Calculated properties

Q: What does DFT-PBEsol give for Ag2NiO2 in R-3m?
A: The density of states within about 0.2 eV of the Fermi energy is 0.525 states/eV per atom, the spin polarisation of the electronic states near the Fermi level is 51.41 % and the highest spin moment of any atom is 0.426 Bohr magnetons.

Task: estimate the DFT (LDA) result for TiNi2 in Fd-3m, No. 227 (-0.8% uniaxial strain along [001]).
Answer: atomic volume 12 Å^3/atom

Q: What does DFT-HSE06 give for CoPt3 in Pm-3m (+3% biaxial strain in the (001) plane, other dimensions held)?
A: The net spin moment is 0.9 μB per atom.
In experiments on unstrained Co0.25Pt0.75 (Pm-3m), the saturation moment per atom is 0.7 μB.

Q: What does rVV10 give for InS (indium monosulfide) in C2/m, No. 12?
A: The lowest zone-center optical phonon frequency (negative if imaginary) is 43.38 cm^-1.

Q: What does WC give for Nb3Ru2Mo2 in R-3m, No. 166?
A: The density of states within about 0.2 eV of the Fermi energy is 0.980 states/eV per atom.

Task: estimate the r2SCAN0+SOC result for Cd4S2SeTe in R3m, No. 160 (+0.75% uniaxial strain along [1-100]).
Answer: calculated direct band gap 1.357 eV, E_strain 0.243 meV/atom and uniaxial stress (+ tensile, − compressive) 0.372 GPa

Q: What does DFT-PBEsol give for K3Na3O2S in Cm?
A: The mass density is 1.920 g/cm³, the average nearest-neighbor distance is 2.413 Å, the a-axis lattice constant is 6.400 Å, the cell length b is 10.96 Å, the c lattice constant is 6.170 Å and the ∠(a, c) of the conventional cell is 90.06 °.

Q: What does HSE03 give for CsLiHfBr4Cl2 in C2?
A: The calculated band gap E_g is 4.5 eV.

Q: What does PBEsol+U+D3(BJ)-ATM give for BeZn2Se3 in P3m1, No. 156 (at 1 GPa) (remark: without LO-TO splitting)?
A: The highest phonon wavenumber at q = 0 (without LO–TO splitting) is 540 cm^-1.
Experiment gives BeZn2Se3 (alloy, F-43m) at ambient pressure a highest zone-centre phonon of 466 cm⁻¹ (Raman backscattering).

Task: estimate the mBEEF result for RbBiSeTe in R3m, No. 160.
Answer: electron effective mass m* 0.19 m_0

Q: What does PET-OMat-S (machine-learned potential) give for SrMg2N2 in P-3m1 (-1.5% uniaxial strain along [1-100])?
A: The atomic volume is 15 Å^3/atom.

Q: What does DFT-PBEsol give for TiPt2 in Cmcm, No. 63?
A: The intrinsic resistivity at 300 K is 64 μΩ·cm.

Q: What does SCAN give for NaK2Br3 in I4/mmm, No. 139 (remark: doubtful: it includes the strain energy of another functional's geometry)?
A: The formation energy from the elements is -2.0 eV atom⁻¹.

Q: What does DFT-PBEsol give for AgLiHgSiTe4 in I-4?
A: The Θ_D (elastic) is 157.7 K.

Q: What does GFN1-xTB (tight binding) give for ordered In0.8Al0.2N in Imm2, No. 44?
A: The atomic volume is 16 Å^3/atom.

Task: estimate the DFT-r2SCAN result for Ba2Zr2AsP in Imma.
Answer: lowest zone-center optical phonon frequency (negative if imaginary) 55.58 cm^-1

Q: What does DFT-PBEsol give for Hf4PdPt3Ge4 in P-43m, No. 215 (on the lattice of Ti4PdPt3Ge4) (remark: without LO-TO splitting)?
A: The highest phonon wavenumber at q = 0 (without LO–TO splitting) is 256 cm^-1.

Q: What does MACE-MPA-0 (machine-learned potential) give for Ti2Pt2Ni2InAl in P-4m2, No. 115?
A: The polycrystalline shear modulus in the Voigt-Reuss-Hill approximation is 45.66 GPa, the E_Hill is 125.3 GPa, the C11 is 229.4 GPa, the C12 is 97.14 GPa, the C13 is 153.1 GPa and the C33 is 210.7 GPa.

Q: What does DFT-HSE06 give for Ta3N2 in R-3c, No. 167?
A: The lowest zone-center optical phonon frequency (negative if imaginary) is 119.0 cm^-1.

Task: estimate the DFT-PBEsol result for MgZrIrAl in F-43m, No. 216.
Answer: bulk modulus B_0 150 GPa

Q: What does GFN1-xTB (tight binding) give for PbGe8Si3 in P3m1, No. 156 (+0.75% shear strain between [1-100] and [11-20]) (remark: without LO-TO splitting)?
A: The highest phonon wavenumber at q = 0 (without LO–TO splitting) is 372 cm^-1.

Task: estimate the DFT-PBEsol result for SrMgZnN2 in I4mm, No. 107.
Answer: atomic volume 16 Å^3/atom

Q: What does DFT-HSE06 give for rutile tin dioxide (-1.2% biaxial strain in the (100) plane)?
A: The calculated direct band gap is 3.079 eV, the E_strain is 3.307 meV/atom and the average in-plane stress (tensile positive) is -3.674 GPa.
As measured, SnO2 (P42/mnm) has a band gap of 3.6 eV (n-type).

Task: estimate the DFT-r2SCAN result for BaHfV2O8 in P-3m1, No. 164 (+2% biaxial strain in the (10-10) plane).
Answer: c lattice constant 7.438 Å, mass density 4.451 g/cm³, average nearest-neighbor distance 1.824 Å, shortest bond length from Ba to its first coordination sphere 2.876 Å, longest center-to-vertex distance in the Ba coordination polyhedron 2.936 Å and out-of-plane strain normal to (10-10) -1.700 %